First-principles data

crystal & space group & system & theory & result & experiment \\
\hline
rhombohedral OsLiO$_3$ & R$\bar{3}$ & - & r2SCAN meta-GGA & calculated smallest direct band-gap energy E$_g$,dir 1.41 eV & - \\
BaZr(BO3)2 & P21/m & - & HSE06 hybrid DFT & calculated smallest direct band-gap energy E$_g$,dir 5.10 eV & - \\
monoclinic TiAlS$_3$ & C2/m & - & r2SCAN+rVV10 & calculated smallest direct band-gap energy E$_g$,dir 0.17 eV & - \\
rhombohedral Cr$_3$CaK$_4$F$_{12}$ & R$\bar{3}$ & - & HSE06 hybrid DFT & calculated smallest direct band-gap energy E$_g$,dir 3.23 eV & - \\
Mg6Sb3As & P3m1 & - & HSE06+D3 & calculated smallest direct band-gap energy E$_g$,dir 1.29 eV; mass density 4.17 g/cc; energy relative to competing phases 16 meV per atom & - \\
triclinic InAgAsO$_5$ & P$\bar{1}$ & - & r2SCAN+rVV10 & calculated smallest direct band-gap energy E$_g$,dir 1.20 eV & - \\
monoclinic Fe$_2$CaO$_4$ & P2$_1$ & - & HSE06 hybrid DFT & calculated smallest direct band-gap energy E$_g$,dir 4.62 eV; mass density 3.61 g/cc; energy relative to competing phases 6 meV per atom & Fe2CaO4 (Pnma): band gap 1.9 eV (p-type), density 4.81 g/cm³ \\
orthorhombic SnGaCa$_2$N$_3$ & Pnma & - & HSE06 hybrid DFT & calculated smallest direct band-gap energy E$_g$,dir 2.59 eV; mass density 4.97 g/cc & - \\
monoclinic Bi$_2$O$_7$Se & P2$_1$ & - & HSE06 hybrid DFT & calculated smallest direct band-gap energy E$_g$,dir 1.84 eV & - \\
tetragonal Al$_2$LiPN$_4$ & I$\bar{4}$2m & - & r2SCAN meta-GGA & calculated smallest direct band-gap energy E$_g$,dir 4.42 eV & - \\
orthorhombic ZrScF$_7$ & Cmcm & - & HSE06 hybrid DFT & calculated smallest direct band-gap energy E$_g$,dir 7.82 eV & - \\
BiRuO4 & Pbcn & - & HSE06 hybrid DFT & calculated smallest direct band-gap energy E$_g$,dir 1.46 eV & - \\
Cs3MgInSn3 & Pm & - & HSE06 hybrid DFT & calculated smallest direct band-gap energy E$_g$,dir 1.19 eV; calculated E$_g$ (with SOC) 1.14 eV & - \\
rhombohedral SnTiBaO$_5$ & R3m & non-spin-polarized & r2SCAN meta-GGA & calculated smallest direct band-gap energy E$_g$,dir 1.65 eV & - \\
monoclinic Sr$_2$O$_4$ & C2/m & - & HSE06 hybrid DFT & calculated smallest direct band-gap energy E$_g$,dir 0.69 eV; calculated E$_g$ (with SOC) 0.61 eV & - \\
rhombohedral Mg$_3$TeO$_6$ & R3 & - & HSE06 hybrid DFT & calculated smallest direct band-gap energy E$_g$,dir 5.20 eV & - \\
tetragonal Mn$_4$MgTe$_5$ & I4/mmm & - & HSE06 hybrid DFT & calculated smallest direct band-gap energy E$_g$,dir 1.10 eV; calculated E$_g$ (with SOC) 0.68 eV & - \\
SrMg5Ge3 & P4/nmm & - & r2SCAN meta-GGA & calculated smallest direct band-gap energy E$_g$,dir 0.36 eV & - \\
monoclinic ArSe$_2$ & P2 & - & r2SCAN+rVV10 & calculated smallest direct band-gap energy E$_g$,dir 1.09 eV & - \\
triclinic MgSiO$_3$ & P$\bar{1}$ & - & r2SCAN meta-GGA & calculated smallest direct band-gap energy E$_g$,dir 5.32 eV & MgSiO3 (enstatite, Pbca): band gap 8.8 eV (300 K, normal-incidence specular reflectance) \\
V2O3 & Fddd & - & r2SCAN meta-GGA & calculated smallest direct band-gap energy E$_g$,dir 0.29 eV & V2O3 (C2/c): band gap 0.6 eV (at an unstated temperature) \\
tetragonal AgSbS$_2$ & P4$_1$22 & - & HSE06 hybrid DFT & calculated smallest direct band-gap energy E$_g$,dir 0.92 eV & AgSbS2 (miargyrite, monoclinic, Cc): band gap 1.72 eV (powder, diffuse reflectance spectroscopy) \\
Ba$_{2}$N$_{8}$ThZr$_{4}$ & #139 & - & HSE06 hybrid DFT & calculated smallest direct band-gap energy E$_g$,dir 1.33 eV & - \\
B2O3 & Cmc21 & - & HSE06 hybrid DFT & calculated smallest direct band-gap energy E$_g$,dir 10.03 eV & - \\